Crystal  Symmetry  Case  Functional  Theoretical minimum vertical band gap [eV]  expt.
NaNbO3  R3c  (11-20) surface, 11.0 Å film  DFT (PBE)  2.490  bulk NaNbO3 (Pbcm): smallest direct gap = 4.45 eV (295 K, spectroscopic ellipsometry)